SrFeSb₂O₆ in R3, No. 146, fixed CaFeSb₂O₆ cell / HSE12s / net spin moment: 0.40 μ_B/atom
FeNiAs in P6̄2m, No. 189, 120° spin configuration / WC / net spin moment: 0.00 μ_B/atom
MgTiFe₄ in F4̄3m, No. 216, under uniaxial strain of +1% in the [111] direction, other dimensions fixed / SCAN+rVV10 (remark: doubtful) / net spin moment: 1.10 μ_B/atom
TaCo₃ in Pmmn, No. 59 / r2SCAN / net spin moment: 0.84 μ_B/atom
Co₃Ni₄ in I4/mmm, No. 139 / MS-B86bl / net spin moment: 1.14 μ_B/atom
PdNi₆ in R3̄m, No. 166, fixed FeNi₆ cell / r2SCAN / net spin moment: 0.66 μ_B/atom
MnGe4S5 in I4 / LDA (remark: not the ground state) / net spin moment: 0.50 μ_B/atom
Mo₃Fe in Pm3̄n, No. 223, fixed V₃Fe cell / r2SCAN+rVV10 / net spin moment: 0.56 μ_B/atom
uranium digermanide (UGe₂) in Cmmm, No. 65 / WC / net spin moment: 0.53 μ_B/atom [measured: saturation moment per atom = 0.4667 μB (orthorhombic, ferromagnetic)]
TaCo4Cu in F-43m / BEEF-vdW (remark: doubtful) / net spin moment: 0.47 μ_B/atom
MnCo5 in Cmmm / mBEEF / net spin moment: 2.00 μ_B/atom
Pb₂MnZnO₂SeS in P3m1, No. 156 / HSE06 / net spin moment: 0.62 μ_B/atom
Ti₂Ta₂CoAl₇ in Imm2, No. 44, biaxially strained by -1.5% in the (001) plane, cell otherwise fixed / r2SCAN / net spin moment: 0.09 μ_B/atom
Ba4ZrTaRu2O12 in R-3m, -0.5% biaxial strain in the (0001) plane / r2SCAN / net spin moment: 0.15 μ_B/atom
NdSH in P4/nmm, No. 129 / HLE17 / net spin moment: 1.03 μ_B/atom
RuRhCo₄ in C2/m, No. 12 / AM05 / net spin moment: 1.34 μ_B/atom
Mg₃HfTi₂Ag₆ in Cmmm, No. 65, uniaxial [100] strain of +2% / SCAN / net spin moment: 0.25 μ_B/atom
Ca₄Co₃Ir₃Pb₂ in R3̄m, No. 166, under biaxial strain of +3% in the (0001) plane / vdW-DF / net spin moment: 0.31 μ_B/atom
Pd6CoPtNi4 in Amm2 / HSE06 / net spin moment: 0.73 μ_B/atom
Ti2Cu3 in I4/mmm, +1% biaxial strain in the (001) plane / WC / net spin moment: 0.13 μ_B/atom
MoFeGa in Imm2, No. 44, up-up-down magnetic order / HSE06 (remark: doubtful: it relaxed to a cell whose proportions differ from the given one's by over 8%) / net spin moment: 0.23 μ_B/atom
Hf3MnPd12 in P4/mmm / HISS / net spin moment: 0.30 μ_B/atom
CaMoF₆ in Fm3̄m, No. 225 / vdW-DF-C09 / net spin moment: 0.25 μ_B/atom
Ta2Co8NiGa in P3m1 / PBEsol / net spin moment: 0.33 μ_B/atom
CoNi₂Cd in P4/mmm, No. 123 / PBEsol+SOC / net spin moment: 0.66 μ_B/atom
FeI₄ in I4̄2m, No. 121 / rVV10 / net spin moment: 0.80 μ_B/atom
cobalt oxyfluoride (CoOF) in P4₁2₁2, No. 92 / HSEsol (remark: not the ground state) / net spin moment: 0.67 μ_B/atom
CrPt₆Pb in P4/mmm, No. 123 / PBEsol / net spin moment: 0.35 μ_B/atom
Ba₂CoZnO₂S₂ in P3m1, No. 156, under biaxial strain of +3.6% in the (0001) plane / PBEsol+SOC / net spin moment: 0.37 μ_B/atom
FeCoSi in P3m1, No. 156 / PBEsol+SOC / net spin moment: 0.94 μ_B/atom
CrPd₉Au₂ in P4/mmm, No. 123 / PBEsol / net spin moment: 0.25 μ_B/atom
MnFeGe in P6₃/mmc, No. 194, under 6 GPa / r2SCAN / net spin moment: 1.86 μ_B/atom